Computed values

We ran rev-vdW-DF2 on Ti2TaMoSe8 [Pmm2] (+1.2% biaxial strain in the (010) plane) and found that its longest Se–neighbour distance in the first coordination sphere is 2.611 angstrom and its relative change in the (010) interplanar spacing is -0.649 %.

We ran r2SCAN on kalininite (zinc thiochromite) (-0.5% uniaxial strain along [001]) and found that its computed band gap is 0.94 eV.

We ran MACE-MPA-0+D3(BJ) (machine-learned potential) on layered hexagonal aluminum nitride (-1.2% uniaxial strain along [0001]) and found that its E$_{strain}$ is 1.031 meV atom⁻¹ and its σ (uniaxial, tension positive) is -2.886 GPa.

We ran LDA on PbGe [F$\bar{4}$3m, cubic] (at 4.5 GPa) and found that its density of states at the Fermi level is 0.165 states/eV per atom.

We ran revPBE on SrGa2ZrO6 [R32] and found that its computed band gap is 3.25 eV.

When Ba$_2$BiNbO$_6$ [P4/mmm, tetragonal] (at 10 GPa) is calculated with r2SCAN+D3(BJ)-ATM, the volume is 14.7 Å³ per atom.

We ran PBEsol on Y$_5$AlN$_6$ [P31m, trigonal] and found that its volume is 15.7 Å³ per atom.

We ran r2SCAN on PbCdSeTe [R3m, rhombohedral] (remark: doubtful: the gap is so narrow that the bands may be inverted) and found that its electron effective mass is 0.18 mₑ.

When MoSeTe [R3m, rhombohedral] (+1.2% biaxial strain in the (0001) plane) is calculated with HSE06@PBE, the computed min. direct gap is 1.822 eV.

When a two-dimensional (2D) nanosheet of Ta$_3$Se$_2$S$_4$ is calculated with r2SCAN, the N(E) within ~0.2 eV of E$_F$ is 0.748 states/eV per atom.

Experimentally, NbP (I41md) has a bulk modulus of 207 GPa (synchrotron XRD in a diamond anvil cell). When niobium phosphide (NbP) [I4$_1$md, tetragonal] is calculated with PBEsol, the B$_0$ is 203 GPa.

We ran HSE06@PBE on ordered Mg$_{0.5}$Cd$_{0.5}$Te [P3m1, trigonal] (+1.5% shear strain between [1-100] and [0001]) and found that its computed min. direct gap is 1.939 eV.

We ran r2SCAN on a two-dimensional (2D) nanosheet of BiSbS$_3$ (+0.8% biaxial strain in its plane) and found that its computed min. direct gap is 1.437 eV.

When smithsonite (ZnCO3) [R-3c] (-0.8% biaxial strain in the (0001) plane) is calculated with PBEsol, the computed min. direct gap is 4.591 eV.

When CdPbSe2 [P4/mmm] (at 4 GPa) is calculated with r2SCAN, the N(E) within ~0.2 eV of E$_F$ is 0.122 states/eV per atom.

Experiment gives BaCl2 (Pnma) a density of 3.91 g/cm³ (orthorhombic) and a = 7.865, b = 4.731, c = 9.421 Å (quoted from Brackett et al., on the paper's own axes). We ran PBEsol on barium chloride (BaCl$_2$) [Pnma, orthorhombic] and found that its crystal density is 4.085 g/cm^3, its average nearest-neighbor distance ⟨d$_{NN}$⟩ is 3.079 angstrom, its a is 7.761 angstrom, its b is 4.675 angstrom, its lattice constant c is 9.331 angstrom and its mean first-shell distance ⟨R⟩ for the Cl site is 3.383 angstrom.

We ran MACE-MPA-0 (machine-learned potential) on FeCoO2 [P3m1] (-0.75% uniaxial strain along [0001]) and found that its E$_{strain}$ is 0.419 meV atom⁻¹ and its σ (uniaxial, tension positive) is -1.663 GPa.

When InGaNSb [Pmm2] is calculated with PBE, the E$_{form}$ is 0.11 eV/atom.

We ran PBE on L21 MnCo$_2$Sb and found that its net magnetization is 1.51 μ_B/atom.

We ran revTPSS on CoPt2Ni [Pmmm] and found that its net magnetization is 0.86 μ_B/atom.

We ran PET-MAD-S 1.6+D3(BJ) (machine-learned potential) on HfZr3O8 [P-4m2] (-1% uniaxial strain along [110]) and found that its volume is 11.1 Å³ per atom.

We ran PBEsol on Ca$_2$ScNbO$_6$ [Pmm2, orthorhombic] and found that its a is 3.941 angstrom, its b is 7.908 angstrom, its lattice constant c is 4.199 angstrom, its crystal density is 3.985 g/cm^3 and its average nearest-neighbor distance ⟨d$_{NN}$⟩ is 2.004 angstrom.

When B$_2$AsSb [P$\bar{4}$m2, tetragonal] (+1% biaxial strain in the (001) plane) is calculated with r2SCAN, the volume is 16.1 Å³ per atom.

We ran SevenNet-l3i5 (machine-learned potential) on ordered Cd$_{0.375}$Zn$_{0.625}$S [P3m1, trigonal] and found that its E$_{form}$ is -0.72 eV/atom.